Compound  Space group  System  measured  Theory  Remark  Result
Y3AsS2  P-3m1  (10-10) surface, 10.2 Å film  -  LDA  doubtful: it includes the strain energy of another functional's geometry  surface energy 1.4 J/m2
InGa2As3  C2221  (110) surface, 11.0 Å film  -  HISS  -  theoretical band gap 1.5 eV
FeGaGe  Fddd  (010) surface, 4.3 Å film  -  PBEsol  -  work function 4.5 eV
hexagonal gallium(III) sulfide  -  substitutional Rh on the Ga site (Rh(Ga)) (site 2 of 2), 1 of 12 replaced  -  HSE06  doubtful: two programs disagree under PBEsol  mean distance from the doped site to its 4 nearest neighbours 2.371 Å
3R-copper indium oxide  -  substitutional Nb on the In site (Nb(In)), 1 of 7 replaced  -  r²SCANh  doubtful: the moment doesn't fit the electron count, so bands are partly filled on this k-mesh  theoretical widest gap near the Fermi level 1.004 eV; theoretical gap between filled and empty levels 0.000 eV; net spin moment of the cell 1.5 μB; largest spin moment on one atom 0.886 μB
tetragonal zirconium germanate  I41/amd, #141  substitutional H on the O site (H(O)), 1 of 24 replaced  -  r²SCAN+rVV10  -  net spin moment of the cell 1 μB; largest spin moment on one atom 0.128 μB
Y4ZnSe3  Pm-3m  neutral Se interstitial, 32-atom cell, from the pure elements  -  rev-vdW-DF2  doubtful: it includes the strain energy of another functional's geometry  formation energy 0.1 eV
orthorhombic Y6Zn5Sn  Immm, #71  -  -  PBEsol  -  bulk modulus 68 GPa
LaNiGa3  I4mm  Zn substituting for Ga (6-fold site), 1 in 15  -  HSE06  -  density of states within about 0.4 eV of the Fermi level 0.395 states/eV per atom
MoTe2  P-6m2  sheet, 2 layers  MoTe2 (P63/mmc): electron affinity 4.14 eV (film, 5.6 nm, UPS valence edge combined with the Tauc gap)  LAK  -  electron affinity 3.7 eV
trigonal Rh2Co3Ni(11-20)  P3m1, #156  slab thickness = 6.4 Å  -  r2SCAN  -  density of states within about 0.2 eV of the Fermi level 0.944 states/eV per atom; spin polarisation near the Fermi level -34.32 %; largest spin moment on one atom 2.173 μB
orthorhombic Nb4B2SnSe  Amm2, #38  -  -  r2SCAN  -  volume 16 Å³/atom
monoclinic Hg3S2Te  Cc, #9  -  -  r2SCAN  -  shortest distance between two atoms 2.549 Å
hexagonal W2TiMoTe8  P-6m2, #187  neutral Mo-on-Te antisite defect (Mo(Te)) (site 2 of 4), 36-site supercell, all Δμ = 0 relative to the elemental phases  -  rVV10  -  formation energy 3.3 eV
Mg6Pd2Zn  P-3m1  (11-20) surface, 6.9 Å film  -  r2SCAN  -  work function 3.9 eV
cubic Ta2WRu  Fm-3m, #225  neutral vacancy on the W sublattice (V(W)), simulation box of 32 atoms  -  PBEsol  -  density of states within about 0.4 eV of the Fermi level 0.440 states/eV per atom